Simulation summary

At the PW91 level, MgHf2N3I (#123) shows an average volume per atom of 15 Å³ per atom. According to PBE+D3(BJ), a neutral S vacancy in WMoS2Te2 (P-6m2) (24-atom cell) (remark: doubtful) has a net μ_spin per cell of 0.272 μ_B and a highest spin magnetic moment among all atomic sites of 0.071 μ_B. According to DFT (PBEsol), the (100) ordered Hf0.5Zr0.5C surface (#129) (6.6 Å thick film) has a work function of 3.2 eV. According to PET-OMat-S (machine-learned potential), HfMoFe4 (P63mc) has an enthalpy of formation of -0.1 eV/atom. According to DFT (PBE), the neutral Mo self-interstitial in alpha-MoCl3 (#12) (simulation box of 32 atoms) has a net μ_spin per cell of 0.000 μ_B and a highest spin magnetic moment among all atomic sites of 1.605 μ_B. According to BLYP, the (10-10) ScAl2N3 surface (#164) (9.1 Å thick film) has an ionisation energy of 3.7 eV. According to DFT (PBE), a Hf dopant on a Ta site (8-fold site) in Ta3Ru5B2 (#127) (substituted fraction x = 1/12) has a DOS within ~0.4 eV of E_F of 0.228 states/eV per atom. According to DFT (PBEsol), a Cl dopant on a Se site in ordered CaTe0.75Se0.25 (#221) (substituted fraction x = 1/4) has a substitution energy of 0.2 eV. According to DFT (PBEsol), the (110) LiPd2Cu surface (#225) (10.6 Å thick film) has a work function of 4.5 eV. At the PBE+D3(BJ) level, ordered W0.5Mo0.5SSe (#8) shows an average layer spacing d_avg of 6.207 Å. At the DFT (PBE) level, the (110) VB surface (#225) (10.6 Å thick film) shows an E_surf of 3.9 J m⁻². According to DFT (PBE), the (100) In2GaP3 surface (#119) (6.1 Å thick film) has an ionisation energy of 5.1 eV. According to SevenNet-l3i5 (machine-learned potential), Al substituting for Zn in spinel ZnGa2O4 (Fd-3m) (1 in 4) has a substitution energy of -1.6 eV. At the DFT (PBEsol) level, TaNbWP3 (Amm2) shows an average volume per atom of 15 Å³ per atom. At the DFT (PBEsol) level, TaW2MoN4 (#38) shows a DOS within ~0.4 eV of E_F of 0.424 states/eV per atom. According to PET-OMAD-S (machine-learned potential), Ga (#64) has an average volume per atom of 19 Å³ per atom. Measurements on Ga (Cmce) find a volume of 19.59 Å³/atom (diffraction). At the PET-MAD-S 1.6 (machine-learned potential) level, HfZr2N3 (#139) shows an average volume per atom of 12 Å³ per atom. At the PBE0@PBE level, the (11-20) ordered ZnS0.5Te0.5 surface (#160) (8.1 Å thick film) shows a computed E_g of 3.5 eV. As measured, bulk ZnS0.5Te0.5 (alloy) has a band gap of 2.36 eV. According to SevenNet-l3i5 (machine-learned potential), a La dopant on a Ba site (site 3 of 3) in 6H-Ba4Ta2O9 (#176) (substituted fraction x = 1/8) has a substitution energy of -1.1 eV. According to DFT-LDA, the (010) surface of TiVO4 (Cmmm) (9.7 Å film) has a DOS within ~0.2 eV of E_F of 0.380 states/eV per atom, a spin polarisation in the vicinity of the Fermi level of 85.71 % and a highest spin magnetic moment among all atomic sites of 1.002 μ_B. At the rev-vdW-DF2 level, GeBi2Se2Te2 (#160) shows an average volume per atom of 30 Å³ per atom. According to DFT (PBE), the (10-10) TiAlC2 surface (#166) (5.3 Å thick film) has an E_surf of 2.1 J m⁻². According to MACE-MPA-0+D3(BJ) (machine-learned potential), a two-dimensional crystal of Sb2AsClBr2 (#31) (1 layer thick) (remark: doubtful: the cell's symmetry or starting geometry may have kept it from a lower structure) has a cleavage energy E_cl of 0.3 J m⁻². At the HSE06@PBE level, the (11-20) ordered Mg0.5Zn0.5Se surface (#160) (8.3 Å thick film) shows an ionisation energy of 6.6 eV. According to DFT (PBEsol), ordered Hg0.5Zn0.5Se0.5Te0.5 (#156) (remark: doubtful) has a Hill shear modulus of 17.06 GPa, a Hill-averaged Young's modulus of 46.05 GPa, a C11 of 72.92 GPa, a C12 of 42.62 GPa, a C13 of 33.31 GPa and a C33 of 95.78 GPa. According to PBE0@PBE, the (010) β-LiAsSe2 surface (8.1 Å thick film) has a computed E_g of 2.0 eV. Experimentally, bulk LiAsSe2 (Cc) has a band gap of 1.11 eV (powder). According to DFT (PBE), the (11-20) BAlP2 surface (#160) (5.3 Å thick film) has an E_vac − E_CBM of 4.0 eV. At the r2SCAN meta-GGA level, a (0001)-oriented film of Zr3Al (about 10 Å thick, with niobium in place of the outermost zirconium) shows a work function of 4.3 eV. According to PET-OMat-S+D3(BJ) (machine-learned potential), a neutral vacancy on the Se sublattice in ZrSnS3Se (#156) (24-atom simulation cell, with respect to the elemental phases) has an E_f of 3.1 eV. At the r2SCAN meta-GGA level, a two-dimensional crystal of HfSn3Se8 shows an ionisation energy of 6.3 eV. At the r2SCAN meta-GGA level, the (100) CaPd2As2 surface (#139) (6.4 Å thick film) shows an avg. NN distance r_NN of 2.582 Å, a slab thickness d between the centres of the outermost atoms of 4.709 Å and a shortest interatomic distance of 2.435 Å. At the DFT-LDA level, the (11-20) ordered ZnS0.6Se0.4 surface (#160) (5.8 Å thick film) shows an E_vac − E_CBM of 3.4 eV.